Calculated properties

* Li3UO4 (I4/mmm): r²SCAN+SOC magnetic moment 0.12 μB per atom
* SO2 (Aea2, No. 41): HSE06+D3(BJ) volume 18.1 Å³ per atom; vs experiment: volume = 18.45 Å³/atom (143 K, diffraction)
* Zr3TiBi2Sb2 (P3m1): PET-OMat-S (machine-learned potential) elastic constant C44 71.63 GPa, Poisson's ratio (Hill average) 0.312, longitudinal speed of sound in a polycrystal 3.971 km/s, transverse speed of sound in a polycrystal 2.077 km/s, elastic Debye temperature 235.7 K
* Ca2Bi3 (Immm, No. 71): GGA-PBEsol bulk modulus 42 GPa